First-principles data

When cubic CeO2 is calculated with HSEsol, the G_iso is 90.4 GPa, the isotropic modulus of elasticity E is 239 GPa, the orientation-averaged Poisson's ratio is 0.320, the C11 is 419 GPa, the C12 is 122 GPa and the C13 is 122 GPa. Experiment gives it a shear modulus of 82.7 GPa (cubic fluorite, ceramic, ultrasonic shear sound speed and XRD density), a Young's modulus of 249 GPa (fluorite, polycrystal, 298 K), a Poisson's ratio of 0.311 (cubic), a C11 of 403 GPa (fluorite, single crystal, 298 K) and a C12 of 105 GPa (fluorite, single crystal, 298 K).

When xenotime TbPO4 is calculated with hybrid DFT (HSE06) (remark: without LO-TO splitting), the highest optical phonon frequency at Γ is 1071 cm⁻¹. In experiments on it, the highest zone-centre phonon is 1048 cm⁻¹ (295 K, micro-Raman).

We ran revPBE+D3 on cubic ZnTe and found that its C33 is 69.1 GPa, its C44 is 31.0 GPa and its C66 is 31.0 GPa. In the lab, ZnTe (F-43m) shows a C44 of 31.15 GPa (cubic, single crystal, 298 K, constant E).

When pyrochlore Y2Ti2O7 (Fd-3m) is calculated with DFT (PBE) (remark: the highest of several), the ν_LO(Γ) is 696 cm⁻¹.

When α-quartz-type GaAsO4 (P3121) is calculated with DFT (PBEsol), the C33 is 90.4 GPa, the C44 is 26.1 GPa and the C66 is 14.8 GPa. In experiments on GaAsO4 (P3121), the C33 is 103.5 GPa (single crystal, Brillouin spectroscopy), the C44 is 30.7 GPa (single crystal, Brillouin spectroscopy) and the C66 is 19.2 GPa (experiment quoted from Cambon et al.).

We ran BEEF-vdW on chalcopyrite AgInSe2 (I-42d) and found that its average volume per atom is 30 Å³/atom. When it is measured, the volume is 27.00 Å³/atom (diffraction).

When cubic perovskite KMnF3 (Pm-3m) is calculated with revTPSS, the bulk modulus B is 64 GPa. As measured, it has a bulk modulus of 64 GPa (cubic perovskite, 298 K, Murnaghan equation of state fit, X-ray diffraction under pressure).

We ran vdW-DF3-opt2 on YbVO4 (I4_1/amd) and found that its spin magnetic moment μ_S on the ytterbium atom is 0.82 μ_B.

We ran revPBE+D3 on CoPS3 (C2/m) and found that its lattice parameter along the a axis is 5.695 Å, its unit-cell edge length b is 9.850 Å, its lattice constant c is 6.063 Å and its angle between the a and c axes is 108.32 degrees. Experiment gives it a = 5.901 Å (on the paper's own axes).

We ran r2SCAN, Reuss's bound at 300 K on LaRu4Sb12 (Im-3) and found that its bulk modulus B is 99 GPa. In the lab, it shows a bulk modulus of 98 GPa.

When chalcopyrite AgGaS2 (I-42d) is calculated with PBE0, the highest Γ-point phonon frequency including LO-TO splitting is 397 cm⁻¹.

We ran optB88-vdW on Rb3Sb2Br9 (P-3m1) and found that its average volume per atom is 36 Å³/atom. Experimentally, it has a volume of 37.89 Å³/atom (diffraction).